{"compound": "LaAuO3", "space_group": "P21/c", "method": "DFT (r2SCAN)", "cell volume per atom [A^3/atom]": 15.1, "measured": "LaAuO3 (Pbcm): volume 15.02 Å³/atom (diffraction)"}
{"compound": "ScTi4N4", "space_group": "I4/m", "method": "DFT (r2SCAN)", "cell volume per atom [A^3/atom]": 10.9}
{"compound": "orthorhombic perovskite gadolinium orthogallate", "method": "DFT (r2SCAN)", "cell volume per atom [A^3/atom]": 11.3}
{"compound": "Cd2Ti3O8", "space_group": "No. 186", "method": "r²SCANh", "cell volume per atom [A^3/atom]": 12.3}
{"compound": "Tl5Cd2Te5", "space_group": "No. 12", "method": "r²SCAN+rVV10", "cell volume per atom [A^3/atom]": 33.9}
{"compound": "HfZr3S6", "space_group": "No. 12", "method": "DFT (r2SCAN)", "cell volume per atom [A^3/atom]": 20.3}
{"compound": "InAl3N4", "space_group": "No. 8", "method": "DFT (r2SCAN)", "cell volume per atom [A^3/atom]": 11.6}
{"compound": "MoB (molybdenum monoboride)", "space_group": "No. 141", "method": "DFT (PBEsol)", "cell volume per atom [A^3/atom]": 10.2, "measured": "volume 10.23 Å³/atom (diffraction)"}
{"compound": "zinc-blende iron mononitride", "method": "DFT (PBEsol)", "cell volume per atom [A^3/atom]": 9.1, "measured": "volume 9.99 Å³/atom (diffraction)"}
{"compound": "RuAs2O6", "space_group": "No. 136", "method": "DFT (r2SCAN)", "cell volume per atom [A^3/atom]": 10.3}
{"compound": "orthorhombic indium monosulfide", "method": "r²SCAN+rVV10", "cell volume per atom [A^3/atom]": 23.9, "measured": "volume 23.29 Å³/atom (diffraction)"}
{"compound": "Ca4Se3", "space_group": "R-3m", "method": "rev-vdW-DF2", "cell volume per atom [A^3/atom]": 28.4}